Computed values

1. Fe$_{2}$Co$_{2}$PtNi [P4mm], ε$_{biax}$ = -1.2% in the (001) plane: EAM (force field) energy relative to the unstrained structure 1.644 meV/atom, average in-plane normal stress (+ tensile, − compressive) -1.879 GPa
2. WTiMoS$_{6}$, 2D sheet, uniaxial strain of +1% in the sheet plane, transverse to the shortest primitive vector: PW91 CBM depth below vacuum 5.9 eV
3. CoFe [R-3m]: GGA-PBE DOS within ~0.2 eV of E$_{F}$ 1.274 states/eV per atom, mean Fermi velocity ⟨v$_{F}$⟩ 2.784 10⁵ m/s, spin polarization around the Fermi energy -22.59 %, highest spin moment of any atom 2.318 Bohr magnetons [measured: Fe0.5Co0.5 (B2, Pm-3m): ordered moment = 3 μB (for Fe, ordered alloy, approximate value, polarised neutron diffraction)]
4. NbMnP [Pnma], -3% uniaxial strain along [010]: GGA-PBEsol DOS within ~0.4 eV of E$_{F}$ 0.769 states/eV per atom, spin polarization around the Fermi energy -40.19 %, highest spin moment of any atom 1.269 Bohr magnetons [measured: unstrained NbMnP (Pnma): ordered moment = 1.2 μB (for Mn)]
5. MnCoNi$_{6}$ [P4/mmm]: r²SCAN DOS within ~0.2 eV of E$_{F}$ 0.688 states/eV per atom, spin polarization around the Fermi energy -56.30 %, highest spin moment of any atom 3.612 Bohr magnetons
6. GaAlAsSb [R3m], at 1 GPa: GGA-PBE a-axis lattice constant 4.199 Å, c-axis lattice parameter 20.64 Å, ρ 4.638 g/cm3, mean nearest-neighbour (NN) spacing 2.533 Å, minimum distance from Al to its nearest neighbors 2.534 Å, longest Al–X distance (X = first-shell neighbor) 2.675 Å
7. β-MoSi2 [P6222]: GGA-PBE (remark: doubtful: the gap is so narrow that the bands may be crossed or inverted) calculated band gap E$_{g}$ 0.1 eV
8. GeSiO$_{4}$ [C2], ε = +4.5% along [001], all other strain components zero: CHGNet 0.3.0 (machine-learned potential) energy relative to the unstrained structure 3.036 meV/atom, stress along the uniaxial loading direction (positive for tension) 1.226 GPa